According to DFT-PBEsol, the sodium iridium bromide Na2IrBr6 in Fm-3m has a minimum optical phonon frequency ω_min at the Γ point (imaginary modes negative) of -55.52 cm-1. According to rVV10, RuF2Cl2 in Cmmm (remark: not the ground state; doubtful) has a directionally averaged hole effective mass (harmonic mean) of 1.632 m_0. According to DFT-PBEsol, the lithium silver aluminum oxide Li3AgAl4O8 in R-3m has a formation energy of -2.41 eV atom⁻¹. At the DFT-PBEsol level, the strontium bismuth iodide Sr2BiI in Imma shows a calculated VBM–CBM gap of 0.20 eV. At the DFT-r2SCAN level, the tin mercury sulfide SnHg4S5 in P3m1 shows a mass density of 6.538 g cm⁻³, an average nearest-neighbor distance of 2.588 angstrom, a unit-cell edge length a of 4.199 angstrom, a c lattice constant of 35.98 angstrom and a mean bond length between the Sn site and its 4 nearest neighbours of 2.808 angstrom. According to DFT-PBEsol, ordered LiAlSe0.5S1.5 in P1 (P1 order with 58% unlike pairs) (remark: doubtful: it relaxed to a cell whose proportions differ from the given one's by over 8%) has a mean atomic volume of 20.3 Å^3/atom. At the rSCAN level, Rh2Pd3 intermetallic in R-3m (at 6 GPa) shows a mean density of states in a window of roughly ±0.2 eV centred on EF of 1.644 states/eV per atom. According to DFT-PBEsol, Mo7Pt intermetallic in P4/mmm has a mean density of states in a window of roughly ±0.2 eV centred on EF of 1.044 states/eV per atom. According to PET-OMAD-S (machine-learned potential), Al3In3Se2S4 in P1 has a formation energy of -0.73 eV atom⁻¹. At the DFT-r2SCAN level, the barium strontium magnesium oxide BaSr2Mg3O6 in C2 (+1.5% shear strain between [100] and [010]) shows a calculated direct band gap of 3.832 eV. According to DFT-PBEsol, the barium ruthenium iron oxide Ba3RuFe2O9 in P-3m1 has a magnetic moment of 0.65 μB/atom. According to r2SCAN+D3(BJ), Li3PSe4 in Pmn21 (-2.4% biaxial strain in the (010) plane, other dimensions held) (remark: doubtful) has a directionally averaged hole effective mass (harmonic mean) of 1.239 m_0. According to PBEsol+DMFT, Fe2Pt intermetallic in P-3m1 (at 5 GPa) has a largest long-lived d-shell local moment in the paramagnetic state of 2.499 μ_B and a largest instantaneous d-shell moment m_inst of 2.728 μ_B. According to DFT-r2SCAN, V5MnFe4 in P4/mmm (+1.5% biaxial strain in the (001) plane) (remark: doubtful) has a mean density of states in a window of roughly ±0.2 eV centred on EF of 0.667 states/eV per atom, a spin polarisation near the Fermi level of 32.54 % and a maximum spin magnetic moment on a single atom of 2.601 μ_B. At the DFT (LDA) level, Y6FeBi2 intermetallic in P-62m (on the lattice of Y6FeSb2) shows a mean density of states in a window of roughly ±0.2 eV centred on EF of 1.057 states/eV per atom and a maximum spin magnetic moment on a single atom of 0.000 μ_B. At the DFT-PBEsol level, Fe3Ni in P2/m (+1% uniaxial strain along [100]) shows a unit-cell edge length a of 2.447 angstrom, a lattice parameter b of 3.964 angstrom, a c lattice constant of 4.638 angstrom, a mass density of 8.479 g cm⁻³, an average nearest-neighbor distance of 2.416 angstrom and a minimum first-shell distance around Ni of 2.426 angstrom. According to PBEsol+DMFT, Al4MnPd5 intermetallic in P4/mmm (remark: not the ground state) has a largest long-lived d-shell local moment in the paramagnetic state of 3.892 μ_B and a largest instantaneous d-shell moment m_inst of 3.966 μ_B. At the PET-OMat-S (machine-learned potential) level, Hf3Zr2O10 in R-3m shows a mean atomic volume of 11.0 Å^3/atom. According to DFT-HSE06, MnVO4 in Pmc21 has a maximum spin magnetic moment on a single atom of 2.829 μ_B. At the OFR2 level, epsilon-Ti2N in P42/mnm (-4.5% uniaxial strain along [001]) shows a mean atomic volume of 11.9 Å^3/atom. Experiment gives unstrained Ti2N (P42/mnm) a volume of 12.37 Å³/atom (diffraction). According to DFT-HSE06, the calcium iron niobium oxide Ca3FeNb2O9 in P-3m1 (at 6 GPa) has a magnetic moment of 0.27 μB/atom. At the DFT-PBEsol level, Nb2CoIrPt8 intermetallic in P-4m2 shows a mean atomic volume of 15.9 Å^3/atom. At the MACE-MPA-0 (machine-learned potential) level, the cadmium lead selenide CdPb4Se5 in I4/mmm (+1% biaxial strain in the (110) plane) shows a mean atomic volume of 29.5 Å^3/atom. At the DFT-r2SCAN level, SnWO5 in C2 shows a unit-cell edge length a of 12.73 angstrom, a lattice parameter b of 4.845 angstrom, a c lattice constant of 5.563 angstrom, a mass density of 7.607 g cm⁻³, an average nearest-neighbor distance of 1.902 angstrom and a cell angle beta (conventional cell) of 103.2 °.